Calculations on a (11-20) film of AlCu (about 10 Å thick) with r2SCAN+D3(BJ) yield a density of states within about 0.2 eV of the Fermi energy of 0.268 states/eV per atom.
With MACE-MPA-0+D3(BJ) (machine-learned potential), we obtain for Na3S2O (P3) (remark: doubtful: the cell is unstable against strain in DFT) a G_Hill of 16.54 GPa, a Hill Young's modulus EH of 43.61 GPa, a ν (Hill average) of 0.318, a longitudinal sound velocity vl (polycrystalline) of 5.280 km/s, a shear sound speed (polycrystalline) of 2.726 km/s and a Debye temperature derived from elastic moduli of 343.3 K.
Calculations on GeSi2 (C2/m) with optB86b-vdW (remark: doubtful: it includes the strain energy of another functional's geometry) yield an E_f of 0.02 eV atom⁻¹.
With r2SCAN meta-GGA, we obtain for Bi substituting for Sn (next to 3 S and 3 Se) in PbSn2SSe2 (P3m1) (12.5% Bi) (remark: doubtful: the cells may differ in a second way, such as a distortion that only some of them made, so their differences needn't come from the stated change) a theoretical maximum bandgap in the neighbourhood of the Fermi energy of 0.257 eV.
Calculations on Fe at the Ir position (Fe_Ir) in IrSi (P213) (1-in-16 replacement) with DFT (PBE) yield a theoretical energy gap between occupied and unoccupied states of 0.000 eV.
Calculations on a (001)-oriented surface of NiCu2 (Immm) (film thickness 11.2 Å) with EAM (force field) yield a surface energy per unit area of 2.49 J/m^2.
Calculations on a (0001)-oriented surface of Ga (R-3m) (film thickness 6.1 Å) with r2SCAN meta-GGA yield a surface energy per unit area of 0.61 J/m^2. In experiments on Ga (Cmce), the mean surface energy is 0.77 J/m² (293 K).
Calculations on a film with its surfaces parallel to the (0001) planes of Ru (approx. thickness 13 Å, Fe instead of the outermost Ru) with DFT-LDA yield a total magnetic moment per atom of 0.82 μB/atom.
Calculations on Ti3ZrO8 (P-42m) with MS2 yield a theoretical bandgap of 2.78 eV.
Calculations on a (100)-oriented surface of CaCdF4 (C2/m) (film thickness 18.7 Å) with PBEsol+D3 (remark: doubtful: it includes the strain energy of another functional's geometry) yield a surface energy per unit area of 0.69 J/m^2.
With DFT (PBE), we obtain for Ba2PbAs2O8 (P1) a hole effective mass (harmonic mean over directions) of 1.708 m_0.
Calculations on Fe at the Cu position (Fe_Cu) in IrCoCu2Al4 (Cmm2) (1-in-8 replacement) with DFT (PBEsol) yield a length of lattice vector a of 5.023 Å, a b of 7.974 Å, a cell length c of 5.082 Å, an average distance from the dopant site to its 12 nearest neighbors of 2.629 Å and an atomic volume change ΔΩ/Ω0 of -0.005 %.
Calculations on a (100)-oriented surface of SrCa2F6 (I4/mmm) (film thickness 3.9 Å) with PBE+D3(BJ) yield a theoretical bandgap of 6.03 eV.
Calculations on Pd4Sb4TeSe3 (R3) with r2SCAN meta-GGA yield an average volume per atom of 22.4 Å^3/atom.
Calculations on a neutral P-on-Al antisite defect (P_Al) in InAlAsP (P3m1) (periodic cell with 36 atoms) with r2SCAN meta-GGA yield a theoretical maximum bandgap in the neighbourhood of the Fermi energy of 0.544 eV and a theoretical energy gap between occupied and unoccupied states of 0.544 eV.
Calculations on a neutral Si vacancy (V_Si) (site 1 of 4) in GeSi2C3 (Cm) (periodic cell with 36 atoms) with DFT (PBEsol) yield an average nearest-neighbor outward relaxation at the defect site of 0.103 Å and a maximum atomic displacement in the host lattice of 0.205 Å.
Calculations on Sr2InAl7 (C222) with r2SCAN meta-GGA yield a length of lattice vector a of 6.357 Å, a b of 11.24 Å and a cell length c of 6.441 Å.
With DFT (PBE), we obtain for a neutral Mg vacancy (V_Mg) (7-fold site) in RbMg4ScAs4 (P2/m) (30-atom cell, μi = μi(pure element)) (remark: doubtful: it includes the strain energy of another functional's geometry) an E_f of 2.71 eV.
With DFT (PBE), we obtain for ScHf3 (P63/mmc) an E_f of -0.01 eV atom⁻¹.
Calculations on Se at the S position (Se_S) (next to 1 Cd and 3 Zn) in CdZnS2 (P3m1) (1-in-18 replacement) with r2SCAN meta-GGA yield a theoretical maximum bandgap in the neighbourhood of the Fermi energy of 1.862 eV and a theoretical energy gap between occupied and unoccupied states of 1.862 eV.
Calculations on a (11-20)-oriented surface of CdZnSeTe (P3m1) (film thickness 8.5 Å) with HSEsol yield a theoretical bandgap of 2.38 eV.
With optB86b-vdW, we obtain for a (001)-oriented surface of tetragonal BaO2 (I4/mmm) (film thickness 16.9 Å) an ionization potential (IP) of 4.58 eV.
Calculations on a (11-20)-oriented surface of Hg4ZnSe5 (R3m) (film thickness 4.3 Å) with LAK (remark: doubtful: it includes the strain energy of another functional's geometry) yield a surface energy per unit area of 0.15 J/m^2.
With DFT (PBEsol), we obtain for the (100) surface of PtNiGeSi (Pmn21) (7.0 Å film) a surface energy per unit area of 1.65 J/m^2.
With DFT (PBEsol), we obtain for a (100)-oriented surface of epsilon-AuSn2 (film thickness 3.5 Å) a density of states within about 0.2 eV of the Fermi energy of 0.462 states/eV per atom.
With RPBE, we obtain for a (100)-oriented surface of gamma-TiCu (P4/nmm) (film thickness 6.2 Å) a work function φ of 3.43 eV.
Calculations on argutite (GeO2) with SevenNet-l3i5+D3(BJ) (machine-learned potential) yield an E_f of -1.71 eV atom⁻¹. Experiment gives it a formation enthalpy of -580.1 kJ/mol (298.15 K).
With HSE06 hybrid DFT, we obtain for a (001)-oriented surface of monoclinic ZnWO4 (film thickness 10.0 Å) an EA of 4.20 eV.
With r2SCAN meta-GGA, we obtain for neutral interstitial N (N_i) in SrAl4 (I4/mmm) (Sr-rich limit, 25-atom supercell) (remark: doubtful) an E_f of -1.14 eV.
Calculations on a (11-20)-oriented surface of HgSnNP (P3m1) (film thickness 5.9 Å) with DFT (PBE) yield a mean nearest-neighbor separation of 2.182 Å, a slab thickness d between the centres of the outermost atoms of 4.515 Å and a min. internuclear distance of 1.969 Å.
Calculations on Hf2TaNbB8 (Pmmm) with DFT (PBEsol) yield an E_f of -0.93 eV atom⁻¹.
With HSE06 hybrid DFT, we obtain for a (100)-oriented surface of rutile TiO2 (film thickness 13.9 Å) an EA of 4.89 eV. Experimentally, TiO2 (rutile, P42/mnm) has an electron affinity of 3.9 eV (approximate).